How well do first-principles methods describe ThCr2Si2-type LaCo2P2 (I4/mmm)?

### Net moment
| source | value | notes |
|---|---|---|
| PBE | 0.178 μB/atom | calculated |
| HSE06 | 0.359 μB/atom | calculated |
| AM05 | 0.192 μB/atom | calculated |
| RPBE | 0.168 μB/atom | calculated |
| LDA | 0.115 μB/atom | calculated |
| r²SCAN | 0.227 μB/atom | calculated |
| PBEsol | 0.167 μB/atom | calculated |
| r2SCAN+SOC | 0.257 μB/atom | calculated |
| MN15-L | 0.502 μB/atom | calculated |
| WC | 0.175 μB/atom | calculated |
| vdW-DF-C09 | 0.202 μB/atom | calculated |
| expt. | 0.156 μB | saturation moment per atom, tetragonal, magnetic measurement |
| expt. | 0.16 μB | saturation moment per atom |
| expt. | 0.184 μB/atom | at 2 K, from Arrott plots of the magnetisation, on a single crystal |

### Lattice constant a
| source | value | notes |
|---|---|---|
| r²SCAN | 3.804 Å | calculated |
| PBEsol | 3.727 Å | calculated |
| PBE | 3.783 Å | calculated |
| expt. | 3.814 Å | tetragonal layered ThCr2Si2-type, powder, diffraction |
| expt. | 3.815 Å | - |

### Band gap
| source | value | notes |
|---|---|---|
| PBE | 0.00 eV | calculated |
| MN15-L | 0.00 eV | calculated |
| PBEsol+DMFT | 0.00 eV | calculated |
| r2SCAN+SOC | 0.00 eV | calculated |
| r²SCAN | 0.00 eV | calculated |
| PBEsol | 0.00 eV | calculated |
| HSE06 | 0.00 eV | calculated |
| AM05 | 0.00 eV | calculated |
| WC | 0.00 eV | calculated |
| vdW-DF-C09 | 0.00 eV | calculated |
| RPBE | 0.00 eV | calculated |
| LDA | 0.00 eV | calculated |
| expt. | 0 eV | a metal, no gap |

### Highest zone-center phonon (calculated without LO-TO splitting)
| source | value | notes |
|---|---|---|
| MACE-MPA-0 (machine-learned potential) | 351.4 cm⁻¹ | calculated |
| PBEsol | 385.6 cm⁻¹ | calculated |
| r²SCAN | 374.1 cm⁻¹ | calculated |
| expt. | 347.6 cm⁻¹ | single crystal, Raman |

### Lattice constant c
| source | value | notes |
|---|---|---|
| PBEsol | 11.08 Å | calculated |
| PBE | 11.17 Å | calculated |
| r²SCAN | 11.02 Å | calculated |
| expt. | 11.04 Å | - |
| expt. | 10.998 Å | 20 K, variable-temperature powder X-ray diffraction |
| expt. | 11.041 Å | tetragonal layered ThCr2Si2-type, powder, diffraction |